{"compound": "Cr3W", "space_group": "#71", "method": "DFT-PBEsol", "V/N [Å³ per atom]": 12}
{"compound": "Zr5Ni2Pd", "space_group": "P-4m2", "method": "SevenNet-0 (machine-learned potential)", "V/N [Å³ per atom]": 18}
{"compound": "TaMo15", "space_group": "#221", "method": "HSE12", "V/N [Å³ per atom]": 16}
{"compound": "hexagonal Ni2In", "space_group": "#194", "method": "DFT-PBEsol", "V/N [Å³ per atom]": 13, "measured": "volume = 12.97 Å³/atom (diffraction)"}
{"compound": "HfAu5Zn4", "space_group": "P4/mmm", "system": "+2% biaxial strain in the (001) plane", "method": "DFT-r2SCAN", "V/N [Å³ per atom]": 16}
{"compound": "Al3Te2Se2", "space_group": "#12", "system": "+1.5% (100) biaxial strain", "method": "WC", "V/N [Å³ per atom]": 24}
{"compound": "MgZrZn", "space_group": "P4/nmm", "method": "r2SCAN+D3(BJ)-ATM", "V/N [Å³ per atom]": 19}
{"compound": "full-Heusler MnCo2Si", "system": "+2% (111) biaxial strain", "method": "DFT (LDA)", "V/N [Å³ per atom]": 11, "measured": "unstrained MnCo2Si (Fm-3m): volume = 11.09 Å³/atom (diffraction)"}
{"compound": "Gd2Cu2In", "space_group": "#127", "method": "DFT-PBEsol", "V/N [Å³ per atom]": 21}
{"compound": "ordered Cd0.25Hg0.75S0.75Te0.25", "space_group": "#160", "method": "N12", "V/N [Å³ per atom]": 28}
{"compound": "In5Ga2As7", "space_group": "#160", "method": "DFT-PBEsol", "V/N [Å³ per atom]": 27}
{"compound": "FeCo3Pd", "space_group": "#2", "system": "P-1 site ordering, fraction of unlike pairs = 75%", "method": "EAM (force field)", "V/N [Å³ per atom]": 12}
{"compound": "SrPdGa", "space_group": "#189", "method": "AM05", "V/N [Å³ per atom]": 22}
{"compound": "Na3Ba3P2Bi", "space_group": "#189", "system": "at p = 3 GPa", "method": "DFT-r2SCAN", "V/N [Å³ per atom]": 29}
{"compound": "MAX-phase Ta2GaC", "system": "-2% (0001) biaxial strain", "method": "GAM", "V/N [Å³ per atom]": 14}
{"compound": "ordered ZnGa0.5Al0.5", "space_group": "#12", "system": "-1.2% (001) biaxial strain", "method": "PET-MAD-S 1.6 (machine-learned potential)", "V/N [Å³ per atom]": 15}
{"compound": "TaTi2", "space_group": "#227", "method": "rMS-RPBEl", "V/N [Å³ per atom]": 17}
{"compound": "KTlO", "space_group": "#12", "method": "vdW-DF", "V/N [Å³ per atom]": 26, "measured": "volume = 23.41 Å³/atom (diffraction)"}
{"compound": "Sb2Se2Te", "space_group": "R-3m", "system": "-2% uniaxial strain along [0001]", "method": "r2SCAN+D3(BJ)", "V/N [Å³ per atom]": 28, "measured": "unstrained Sb2Se2Te (R3m): volume = 28.79 Å³/atom (diffraction)"}
{"compound": "Be4ZnTe5", "space_group": "#119", "method": "PET-OMat-S+D3(BJ) (machine-learned potential)", "V/N [Å³ per atom]": 23}
{"compound": "MgAg2GeSe4", "space_group": "Fmm2", "method": "DFT-PBEsol", "V/N [Å³ per atom]": 25}
{"compound": "Mn5CoNi", "space_group": "#160", "system": "+2% (0001) biaxial strain", "method": "DFT-PBEsol", "V/N [Å³ per atom]": 11}
{"compound": "MnNi5", "space_group": "#189", "method": "MACE-MPA-0 (machine-learned potential)", "V/N [Å³ per atom]": 11}
{"compound": "HfMo3Se2Te6", "space_group": "#156", "system": "+1.2% uniaxial deformation along [0001]", "method": "r2SCAN+rVV10", "V/N [Å³ per atom]": 26}
{"compound": "W2IrRh3Al2", "space_group": "#38", "method": "DFT-PBEsol", "V/N [Å³ per atom]": 14}
{"compound": "Na3TeF", "space_group": "#221", "system": "+1% (001) biaxial strain", "method": "DFT-PBEsol", "V/N [Å³ per atom]": 21}
{"compound": "Tl3GaAlSb5", "space_group": "Imm2", "system": "+1.6% biaxial strain in the (010) plane", "method": "DFT-r2SCAN", "V/N [Å³ per atom]": 35}
{"compound": "B2 VRu", "space_group": "#221", "method": "MS-PBEl", "V/N [Å³ per atom]": 13, "measured": "volume = 13.37 Å³/atom (diffraction)"}
{"compound": "Zr3PtPdNiSi3", "space_group": "#189", "method": "MACE-MPA-0 (machine-learned potential)", "V/N [Å³ per atom]": 16}
{"compound": "SrPb4Se4S", "space_group": "Immm", "system": "-2% biaxial strain in the (100) plane", "method": "DFT-HSE06", "V/N [Å³ per atom]": 28}
{"compound": "Cu2CdGeS3Se", "space_group": "#8", "method": "PET-OMat-S (machine-learned potential)", "V/N [Å³ per atom]": 21}
{"compound": "Y3CuSe6", "space_group": "#2", "method": "DFT-r2SCAN", "V/N [Å³ per atom]": 25}